formula	space group	system	functional	remark	result	experiment
triclinic Sr₇MgRu₈F₄₈	P1, #1	-	HSE06	-	theoretical minimum direct band gap 2.44 eV	-
AgAsTeO6	P-31c	-	HSE06	-	theoretical minimum direct band gap 2.11 eV; theoretical band gap in the presence of spin-orbit coupling 2.06 eV	-
La2MgVO6	R-3	-	HSE06	-	theoretical minimum direct band gap 2.90 eV; theoretical band gap in the presence of spin-orbit coupling 2.79 eV	-
triclinic C₄P₂F₁₂	P1̄, #2	-	r2SCAN+rVV10	-	theoretical minimum direct band gap 4.34 eV	-
tetragonal Li₁₀SiP₂S₁₂	P4₂mc, #105	-	HSE06	-	theoretical minimum direct band gap 3.62 eV; ρ_calc 1.89 g/cc; energy above the lowest-energy combination of other phases 46 meV per atom	-
spinel MnRh₂O₄	-	-	HSE06	-	theoretical minimum direct band gap 2.72 eV	-
Cu2InBS4	I-4	-	HSE06	-	theoretical minimum direct band gap 2.50 eV; theoretical band gap in the presence of spin-orbit coupling 2.45 eV; ρ_calc 4.47 g/cc; energy above the lowest-energy combination of other phases 23 meV per atom	-
stillwellite-type PrGeBO₅	P3₁, #144	-	HSE06	4f levels left out	theoretical minimum direct band gap 6.09 eV; theoretical band gap in the presence of spin-orbit coupling 6.05 eV	-
orthorhombic CdAsP	Pna2₁, #33	-	HSE06	-	theoretical minimum direct band gap 1.90 eV; theoretical band gap in the presence of spin-orbit coupling 1.84 eV; ρ_calc 4.76 g/cc; energy above the lowest-energy combination of other phases 24 meV per atom	-
orthorhombic GeTe	Pnma, #62	-	HSE06	-	theoretical minimum direct band gap 0.81 eV; theoretical band gap in the presence of spin-orbit coupling 0.58 eV	GeTe (amorphous): optical gap = 0.5 eV (300 K, photon energy where absorption coefficient is 100 cm-1, optical absorption)
Cu2Al2TeSe3	C2	-	r2SCANh	-	theoretical minimum direct band gap 2.08 eV; theoretical band gap in the presence of spin-orbit coupling 2.02 eV; ρ_calc 4.93 g/cc; energy above the lowest-energy combination of other phases 16 meV per atom	-
tetragonal InAlSb₂	P4̄m2, #115	-	HSE06	-	theoretical minimum direct band gap 1.27 eV	-
rhombohedral CdGaSbSe	R3m, #160	-	HSE06	-	theoretical minimum direct band gap 0.97 eV	-
orthorhombic La₃NS₃	Pnma, #62	-	HSE06	-	theoretical minimum direct band gap 2.10 eV; theoretical band gap in the presence of spin-orbit coupling 2.08 eV	-
triclinic Ti₄SnO₁₀	P1, #1	non-spin-polarized	r2SCAN	-	theoretical minimum direct band gap 2.36 eV	-
K2NiF4-type Rb₂MgF₄	I4/mmm, #139	-	HSE06	-	theoretical minimum direct band gap 8.74 eV	-
tetragonal Ag₂ZnSiTe₄	I4̄2m, #121	-	HSE06+D3	-	theoretical minimum direct band gap 1.10 eV; theoretical band gap in the presence of spin-orbit coupling 0.86 eV; ρ_calc 5.97 g/cc; energy above the lowest-energy combination of other phases 37 meV per atom	-
rhombohedral Ga₂SbP	R3m, #160	-	HSE06	-	theoretical minimum direct band gap 0.16 eV	-
CsVOF3	Pbam	-	HSE06	-	theoretical minimum direct band gap 4.33 eV; theoretical band gap in the presence of spin-orbit coupling 4.32 eV	-
cubic Dy₂O₃	Ia3̄, #206	-	r2SCAN	4f levels left out	theoretical minimum direct band gap 4.52 eV	band gap = 5.0 eV
Lu2ZrO5	P-1	-	HSE06	-	theoretical minimum direct band gap 5.55 eV	-
AgPtAsS2	Cmc21	-	HSE06	-	theoretical minimum direct band gap 1.12 eV	-
metamunirite (NaVO₃)	-	-	HSE06	-	theoretical minimum direct band gap 4.71 eV	NaVO3 (C2/c): band gap = 3.1 eV (powder, 295 K, diffuse reflectance)
rhombohedral Ba₂NCl	R3̄m, #166	-	r2SCAN+rVV10	-	theoretical minimum direct band gap 1.17 eV	-